{"compound": "TaNb5N6", "space_group": "P-6", "method": "r²SCAN", "DOS within ~0.4 eV of EF [states/eV per atom]": 0.148, "frequency of the highest optical mode at Γ in the computed cell [cm⁻¹]": 675.5, "mixing energy relative to TaN and NbN in the P-62m structure [meV atom⁻¹]": -3.354}
{"compound": "GaSnTi4", "space_group": "P-6m2, #187", "method": "HSE12s", "elastic constant C33 [GPa]": 278.6, "elastic constant C44 [GPa]": 73.05, "νH": 0.262, "isotropic aggregate VP [km/s]": 6.151, "polycrystalline transverse sound velocity [km/s]": 3.492, "elastic Debye temperature θD [K]": 449.8}
{"compound": "Cl6LiNa2Rh", "space_group": "R3, #146", "method": "GGA-PBEsol", "volume per atom [Å^3/atom]": 23.6}
{"compound": "rhombohedral Bi2Se3", "space_group": "R-3m", "system": "-4.5% uniaxial strain along [0001], other dimensions held", "method": "HSE06+D3(BJ)", "calculated E_gap [eV]": 0.34, "experiment": "unstrained Bi2Se3 (rhombohedral tetradymite, R-3m): band gap = 0.22 eV (10 K, luminescence)"}
{"compound": "BIn2NP2", "space_group": "Cm, #8", "system": "[001] axis strained uniaxially by -0.75%", "method": "MACE-MPA-0 (machine-learned potential)", "remark": "without LO-TO splitting", "highest Γ-point phonon frequency [cm⁻¹]": 654}
{"compound": "InO7Ti2Tl", "space_group": "C2, #5", "method": "PBEsol+DMFT", "largest long-lived d-shell local moment in the paramagnetic state [Bohr magnetons]": 0.026, "largest equal-time local magnetic moment of any d shell [Bohr magnetons]": 1.194}
{"compound": "Mn6Nb2TaV3", "space_group": "Cmmm, #65", "method": "r²SCAN", "mean interatomic distance between tantalum and its 14 nearest neighbouring atoms [Å]": 2.757}
{"compound": "TaSi2 (tantalum disilicide)", "space_group": "P4/nmm, #129", "method": "PET-OMAD-S (machine-learned potential)", "volume per atom [Å^3/atom]": 15.2, "experiment": "TaSi2 (P6422): volume = 14.47 Å³/atom (diffraction)"}
{"compound": "AgInTe2", "space_group": "I-42d", "system": "-2.4% biaxial strain in the (100) plane, other dimensions held", "method": "HSE", "average nearest-neighbor distance ⟨dNN⟩ [Å]": 2.763, "minimum first-shell distance around In [Å]": 2.775, "longest In bond length in the first coordination shell [Å]": 2.776}
{"compound": "BaMgMoO6Sr", "space_group": "F-43m, #216", "system": "at 20 GPa", "method": "DD-r2SCANH", "calculated E_gap [eV]": 4.32}
{"compound": "Al3As5Ga2", "space_group": "Imm2, #44", "method": "HISS", "volume per atom [Å^3/atom]": 22.6}
{"compound": "HfMgN4TiZn", "space_group": "P2/m, #10", "system": "under biaxial strain of +1.2% in the (001) plane", "method": "r²SCAN", "remark": "without LO-TO splitting", "highest Γ-point phonon frequency [cm⁻¹]": 690}
{"compound": "HfN2Zr", "space_group": "R-3m, #166", "method": "r²SCAN", "intrinsic resistivity at 300 K [μΩ-cm]": 18.8}
{"compound": "BiCd3ClI2", "space_group": "Pm, #6", "method": "MACE-MPA-0 (machine-learned potential)", "remark": "doubtful: it relaxed to a cell whose proportions differ from the given one's by over 8%; without LO-TO splitting", "highest Γ-point phonon frequency [cm⁻¹]": 151}
{"compound": "EuILa2O4", "space_group": "P4/mmm, #123", "method": "LDA+U", "calculated E_gap [eV]": 2.19}
{"compound": "BaSiSr", "space_group": "P42/mmc, #131", "method": "SevenNet-0 (machine-learned potential)", "volume per atom [Å^3/atom]": 40.0}
{"compound": "CaFe2HfO6", "space_group": "R3, #146", "method": "MS-B86bl", "remark": "not the ground state", "largest atomic spin magnetic moment [Bohr magnetons]": 4.115}
{"compound": "CdMgS2", "space_group": "Pmmn, #59", "method": "GGA-PBEsol", "static k value": 22.2}
{"compound": "MgGeAs2 (magnesium germanium arsenide)", "space_group": "I-42d, #122", "method": "r²SCAN", "mass per unit volume [g/cc]": 4.154, "average nearest-neighbor distance ⟨dNN⟩ [Å]": 2.482, "a [Å]": 5.962, "c-axis lattice parameter [Å]": 11.10, "mean interatomic distance between arsenic and its 4 nearest neighbouring atoms [Å]": 2.527}
{"compound": "GeHg3O4", "space_group": "P1, #1", "method": "HSE06+D3(BJ)", "remark": "doubtful", "direction-averaged hole mass mh (harmonic mean) [m_0]": 1.014}
{"compound": "CoFe2Rh6Zr3", "space_group": "C2/m, #12", "method": "GGA-PBEsol", "remark": "not the ground state", "volume per atom [Å^3/atom]": 14.4}
{"compound": "Mg2C3", "space_group": "C2/m", "method": "AFQMC", "crystal binding energy relative to isolated atoms [eV atom⁻¹]": 5.011}
{"compound": "Sb4Ta", "space_group": "C2/c, #15", "system": "same cell size and shape as VSb4", "method": "r²SCAN", "remark": "doubtful: it relaxed to a cell whose proportions differ from the given one's by over 8%", "lowest zone-center optical phonon frequency (negative if imaginary) [cm⁻¹]": 38.68}
{"compound": "tetragonal manganese mononitride", "system": "+3% strain along the [110] axis, no transverse cell relaxation", "method": "GGA-PBEsol", "net magnetic moment μ [μB/atom]": 0.00}